First-principles data

We ran GGA-PBEsol on a 2D sheet of BiOI (under an in-plane biaxial strain of +1.5%) and found that its hole mass (harmonic mean over directions) is 0.507 m_e, its energy relative to the unstrained cell is 4.141 meV/atom and its mean in-plane stress, positive in tension is 1.704 N/m. We ran evGW0@PBEsol on Ag3K3SbAs (space group R3m, rhombohedral) (pressure: 4.5 GPa) and found that its computed band gap is 1.36 eV. When MnBr2 (space group C2/m, monoclinic) is calculated with r²SCAN+rVV10, the volume is 26.5 Å³ per atom. We ran GGA-PBEsol on VMgO3 (space group Cmcm, orthorhombic) (+0.8% isotropic strain within the (100) plane) and found that its largest spin moment on one atom is 0.692 μB, its energy relative to the unstrained cell is 1.363 meV/atom and its mean in-plane stress, positive in tension is 2.061 GPa. When Sn3CuBa (space group I4mm, tetragonal) (with the lattice vectors of BaPdSn3) is calculated with r²SCAN, the computed band gap is 0.00 eV. When C2HgN2 (space group I-42d) (at 6 GPa) is calculated with r²SCAN+D3(BJ), the mean electron effective mass is 1.02 electron masses. We ran rVV10 on Sn4Ti (space group Cmmm, orthorhombic) and found that its formation energy is -0.12 eV per atom. We ran r²SCAN0 on CO2 (space group Pbcn, orthorhombic) and found that its computed smallest direct gap is 9.476 eV. We ran r²SCAN on Al2Ti5V (space group R-3m, rhombohedral) (remark: doubtful) and found that its volume is 16.4 Å³ per atom. We ran MACE-MPA-0 (machine-learned potential) on RhAgSe2 (space group R-3m, rhombohedral) and found that its volume is 20.2 Å³ per atom. When PtY2 (space group Pnma, orthorhombic) (-2% isotropic strain within the (100) plane) is calculated with r²SCAN, the longest distance from Y to its first shell of neighbours is 3.059 Å and the strain normal to the (100) plane is 2.233 %. We ran HSE on VOF (space group P41212, tetragonal) and found that its computed band gap is 2.47 eV. When Pd2Rh4Sc2B (space group I4/mmm, tetragonal) is calculated with HSE (remark: doubtful: it includes the strain energy of another functional's geometry), the formation energy is -0.94 eV per atom. When Sn2SrRb2Se4 (space group C2/m, monoclinic) (with the lattice vectors of Rb2SrSn2S4) is calculated with HSE, the mean distance to the nearest neighbour is 2.845 Å and the mean distance from the Se site to its first shell of neighbours is 2.890 Å. We ran WC on ZrAg5 (space group P4/mmm) and found that its density of states within about 0.2 eV of the Fermi level is 0.481 states/eV per atom. We ran GGA-PBEsol on AlPd2Ge (space group P21/c, monoclinic) and found that its elastic Debye temperature is 331.6 K. When AgPt (space group Pmmn, orthorhombic) is calculated with mBEEF, the density of states within about 0.4 eV of the Fermi level is 0.409 states/eV per atom. When ordered Mn8Sn0.5Ge0.5 (space group C2/m, monoclinic) (+3.6% uniaxial deformation along [010], cell otherwise fixed) is calculated with GGA-PBEsol (remark: doubtful: the average over energy may be far from the value at the Fermi level itself, and can even change the other way), the density of states within about 0.4 eV of the Fermi level is 1.248 states/eV per atom. When Au3Ti4 (space group I4/mmm, tetragonal) is calculated with MACE-MPA-0 (machine-learned potential), the volume is 17.0 Å³ per atom. We ran DD-PBE0 on C5H13Cl3N2Zn (space group P21, monoclinic) (pressure: 4 GPa) and found that its computed smallest direct gap is 8.701 eV. We ran r²SCAN on Au5AgP (space group P4/mmm, tetragonal) (with the lattice vectors of MgAu5P) and found that its computed band gap is 0.00 eV. When NaCl-type GaSb is calculated with OFR2, the density of states within about 0.2 eV of the Fermi level is 0.556 states/eV per atom and the mean Fermi velocity is 11.27 10⁵ m/s. When Co4RuMo (space group F-43m, cubic) is calculated with rMS-RPBEl (remark: doubtful), the formation energy is 0.04 eV per atom. Experiment gives Co3Mo (P63/mmc) a formation enthalpy of -21.2 kJ/mol (298 K, solid-electrolyte emf data). When Co3Mo (space group P-6m2, hexagonal) is calculated with DFT-LDA (remark: doubtful: it includes the strain energy of another functional's geometry), the formation energy is 0.17 eV per atom.